DFT results

1. monoclinic ordered PtSi$_{0.75}$Ge$_{0.25}$ (space group Pm): DFT (PBE) (remark: doubtful: it includes the strain energy of another functional's geometry) ΔE$_f$ -0.59 eV atom⁻¹
2. Sn3PbSe4 (space group Pm-3m): TPSS ΔE$_f$ -0.51 eV atom⁻¹
3. Cs2Rb3KBr6 (space group Cmmm): DFT-LDA ΔE$_f$ -2.15 eV atom⁻¹
4. hexagonal As$_4$Be$_3$La$_2$ (space group P-6m2): SCAN (remark: doubtful: it includes the strain energy of another functional's geometry) ΔE$_f$ -0.72 eV atom⁻¹
5. monoclinic BiInSb$_2$Se$_2$Te$_4$ (space group Pm): DFT (r2SCAN) (remark: doubtful: it includes the strain energy of another functional's geometry) ΔE$_f$ -0.28 eV atom⁻¹
6. rhombohedral Li$_2$NbO$_6$Ta (space group R3): DFT (PBEsol) ΔE$_f$ -2.68 eV atom⁻¹
7. trigonal ordered Mg$_{0.5}$Zn$_{0.5}$Te (space group P3m1): PET-MAD-S 1.6 (machine-learned potential) ΔE$_f$ -0.82 eV atom⁻¹
8. monoclinic HfIn$_3$MgO$_{12}$Sc$_3$ (space group C2): rSCAN (remark: doubtful: it includes the strain energy of another functional's geometry) ΔE$_f$ -2.78 eV atom⁻¹
9. monoclinic NbS$_2$Se$_2$Sn (space group Cm): PBE+D3(BJ) ΔE$_f$ -0.65 eV atom⁻¹
10. ordered WTe$_{1.5}$S$_{0.5}$, 2D form: DFT (PBE) ΔE$_f$ -0.22 eV atom⁻¹
11. ZrMoTi6S16 (space group Immm): PET-OMat-S (machine-learned potential) ΔE$_f$ -1.10 eV atom⁻¹
12. β-N$_4$Si$_3$ (space group P6$_3$/m): DFT (PBE) (remark: doubtful: it includes the strain energy of another functional's geometry) ΔE$_f$ -1.09 eV atom⁻¹ [experimental value: formation enthalpy -828 kJ/mol, or -1.226 eV/atom (powder, 298.15 K, fluorine combustion calorimetry)]